Al₂O₃ (space group R3m)
functional: PBE
ρ: 3.657 g/cm3
mean nearest-neighbour (NN) spacing: 1.880 Å
cell parameter a: 3.030 Å
lattice constant c: 17.46 Å
shortest Al–X distance (X any atom): 1.750 Å
expt.: Al2O3 (hexagonal, R-3c): density = 4 g/cm³

MgCdSSe (space group P3m1), on the lattice of MgZnSSe
functional: vdW-DF-cx
computed band-gap energy: 1.77 eV

YScInN₃ (space group P3m1), +1.6% biaxial strain in (101̄0), no Poisson relaxation
functional: PBEsol
low-frequency dielectric constant: 55.0

Ga₂AlPAs₂ (space group I4̄m2), ε_biax = -3.6% in the (100) plane
functional: HSE06@PBE
computed band-gap energy: 1.29 eV

CdZn₃Se₄ (space group P4̄3m)
functional: PBE
heat of formation: -0.67 eV/atom

W₃ReS₂Se₆ (space group Pm)
functional: GFN1-xTB (tight binding)
remark: doubtful: it relaxed to a cell whose proportions differ from the given one's by over 8%
average DOS within approximately ±0.4 eV of the Fermi level: 0.215 states/eV per atom

PbSrHf₂O₆ (space group Pmm2)
functional: SevenNet-l3i5+D3(BJ) (machine-learned potential)
remark: without LO-TO splitting
maximum zone-center phonon frequency (no LO-TO splitting): 747 cm^-1

Cs₂HfI₆ (space group Fm3̄m)
functional: LDA
heat of formation: -1.62 eV/atom

Zn₄TeSe₂S (space group P4̄2m)
functional: PBEsol
harmonic average of the effective mass of holes over crystal directions: 0.229 m_e
arithmetic mean of the Voigt and Reuss shear moduli: 28.42 GPa
Young's modulus (Voigt–Reuss–Hill average): 74.21 GPa
C11: 87.59 GPa
C12: 51.53 GPa

HfTiN2Cl2 (space group Pmm2)
functional: PBE+D3(BJ)
cell parameter a: 3.370 Å
unit-cell parameter b: 4.030 Å
lattice constant c: 7.883 Å
ρ: 5.046 g/cm3
mean nearest-neighbour (NN) spacing: 2.201 Å

TaWS2Te2, sheet
functional: LDA
remark: doubtful: it includes the strain energy of another functional's geometry
heat of formation: -0.55 eV/atom

YAl₃O₆ (space group C2/m)
functional: HSE06@PBE
computed band-gap energy: 6.33 eV

Mg₃MnZn₂O₆ (space group P3m1), P3m1 site ordering, fraction of unlike pairs = 0%
functional: PBE
magnetization M: 0.41 μB/atom

TaCoAl2 (space group Fmmm)
functional: PET-OMat-S (machine-learned potential)
mean atomic volume: 14.8 Å³/atom

rutile HfO₂
functional: PBE
remark: without LO-TO splitting
maximum zone-center phonon frequency (no LO-TO splitting): 767 cm^-1
expt.: HfO2 (P21/c): highest zone-centre phonon = 773 cm⁻¹ (Raman scattering)

Mg4SeTe3 (space group Pm)
functional: PBEsol
average distance from the Mg site to its 4 nearest neighbors: 2.736 Å

Mo₄Se₃Te₅ (space group Pm), ε_biax = -2% in the (001) plane
functional: rev-vdW-DF2
computed band-gap energy: 0.71 eV

WAl₄ (space group Cm), ε_biax = +1% in the (010) plane
functional: PET-OMat-S (machine-learned potential)
strain-induced change in total energy: 2.486 meV/atom
⟨σ∥⟩ (tension positive): 2.424 GPa

HfTiO4 (space group Pmn21)
functional: PBE
computed Eg (direct): 2.180 eV

Ga₃AlP₃As (space group R3m)
functional: PBEsol
cell parameter a: 3.887 Å
lattice constant c: 38.12 Å
ρ: 4.035 g/cm3
mean nearest-neighbour (NN) spacing: 2.367 Å
minimum distance from As to its nearest neighbors: 2.411 Å
maximum distance from As to its first-shell neighbors: 2.447 Å

Pb₃Ge₂Si (space group P3m1)
functional: LDA
mean atomic volume: 28.8 Å³/atom

YPt2Ga2 (space group I4/mmm), -4.5% biaxial strain in the (110) plane
functional: PBE
average DOS within approximately ±0.2 eV of the Fermi level: 0.493 states/eV per atom
⟨σ∥⟩ (tension positive): -2.961 GPa

Sn₃S₅Se (space group P3m1)
functional: LDA
remark: without LO-TO splitting
maximum zone-center phonon frequency (no LO-TO splitting): 348 cm^-1

3R beta-In₂Se₃
functional: PBE+D3(BJ)
remark: doubtful
average DOS within approximately ±0.2 eV of the Fermi level: 0.099 states/eV per atom

Ta3Nb2C5 (space group C2/m), -1.2% biaxial strain in the (001) plane
functional: PBE
mean atomic volume: 11.1 Å³/atom

GeTiO₄ (space group F4̄3m)
functional: PBEsol
remark: doubtful
computed band-gap energy: 4.34 eV

alpha-MnS (space group Fm-3m)
functional: PBE
remark: not the ground state
mean atomic volume: 16.5 Å³/atom
expt.: volume = 17.82 Å³/atom (diffraction)

Al₂B₂N₃Sb (space group P3m1)
functional: PBE+D3
remark: doubtful: it includes the strain energy of another functional's geometry
heat of formation: -0.06 eV/atom

Sc2O3 (space group R3m), +0.5% uniaxial strain along [1-100]
functional: PBEsol
strain-induced change in total energy: 0.119 meV/atom
axial stress under uniaxial loading (tensile positive): 0.683 GPa

TiMoRu₆ (space group P6̄m2)
functional: PBEsol
mean atomic volume: 13.8 Å³/atom

In₃AlP₂As₂ (space group C2)
functional: PBEsol
heat of formation: -0.27 eV/atom

Al₂PAs (space group R3m), +2% biaxial strain in (0001), no Poisson relaxation
functional: PBEsol
strain-induced change in total energy: 9.924 meV/atom
⟨σ∥⟩ (tension positive): 3.583 GPa